Computed values

Compound	Symmetry	Case	experiment	Theory	Remark	Result
AgCuHgGeS4	Ama2	on the lattice of AgCuHgGeSe4	-	DFT (PBEsol)	-	calculated band gap 0.0 eV
TaGe	P6_3/mmc	-	-	DFT (PBEsol)	-	formation energy -0.2 eV/atom
TaHfW2	Fm-3m	-	-	vdW-DF2	without LO-TO splitting	highest zone-center phonon 161 cm-1
MgPd4Zn2Ga	Cmmm	at 16 GPa	-	DFT (PBEsol)	-	volume 13 Å³/atom
Mo5Fe3	Cmmm	-	-	r2SCAN meta-GGA	-	magnetic moment 0.8 μB/atom
BaAgN	C2/c	-	-	DFT (PBEsol)	doubtful: the gap is so narrow that the bands may be inverted	electron effective mass 0.22 m_e
Fe6IrSi	R-3m	-	-	DFT (PBEsol)	-	magnetic moment 1.7 μB/atom
GeBi3O7	C222_1	on the lattice of SnBi3O7	-	r2SCAN meta-GGA	-	mean distance to the nearest neighbour 2.100 Å; mean distance from the Ge site to its 6 nearest neighbours 1.968 Å
γ-Nb4N3	I4/mmm	+2.25% shear strain between [001] and [100]	-	DFT (PBEsol)	-	density of states within about 0.2 eV of the Fermi level 0.402 states/eV per atom; energy relative to the unstrained cell 1.791 meV/atom; shear stress 2.231 GPa
SrSi2-type BaSi2	-	+0.75% biaxial strain in the (001) plane	BaSi2 (orthorhombic, Pnma): highest zone-centre phonon = 486 cm⁻¹ (film, Raman microscopy)	SevenNet-0 (machine-learned potential)	without LO-TO splitting	highest zone-center phonon 266 cm-1
Ag12In3Sn	P4/mmm	-	-	optB88-vdW	-	density of states within about 0.4 eV of the Fermi level 0.299 states/eV per atom
CoSc2O	R-3m	-2% uniaxial strain along [0001]	-	HSE06 hybrid DFT	-	density of states within about 0.2 eV of the Fermi level 0.453 states/eV per atom; mean Fermi velocity 4.559 10⁵ m/s; energy relative to the unstrained cell 3.870 meV/atom; uniaxial stress, positive in tension -4.256 GPa
ZrPdPb	F-43m	on the lattice of TiPdPb	-	r2SCAN meta-GGA	-	calculated smallest direct gap 1.250 eV
ordered ZrBr2.5Cl0.5	Amm2	-	-	DFT (PBEsol)	doubtful: the gap is so narrow that the bands may be crossed or inverted	calculated smallest direct gap 0.230 eV
Ir3CuAl3	R3m	-	-	SevenNet-0 (machine-learned potential)	-	shear modulus (Hill average) 45.77 GPa; Young's modulus (Hill average) 127.5 GPa; elastic constant C11 250.1 GPa; elastic constant C12 160.1 GPa; elastic constant C13 158.8 GPa; elastic constant C33 340.1 GPa
Cd3PbS2Te2	Pm	-	-	MACE-MPA-0 (machine-learned potential)	without LO-TO splitting	highest zone-center phonon 229 cm-1